Computed values

Within HSE06, tetragonal ordered Ga$_{0.5}$Al$_{0.5}$Bi [No. 115] (+1% uniaxial strain along [001]) is found to have a theoretical band gap of 0.00 eV.

An isolated sheet of BSb (-1% biaxial strain in its plane) was studied in LDA, where its theoretical band gap equals 0.26 eV.

vacancy-ordered double perovskite Cs2SnCl6 [Fm-3m] was studied in LDA, where its theoretical band gap equals 2.22 eV. As measured, it has an optical gap of 4.66 eV (diffuse reflectance).

Within PBE, trigonal CdHgZn$_{2}$S$_{4}$ [No. 156] (-2% biaxial strain in the (0001) plane) is found to have a theoretical band gap of 0.66 eV.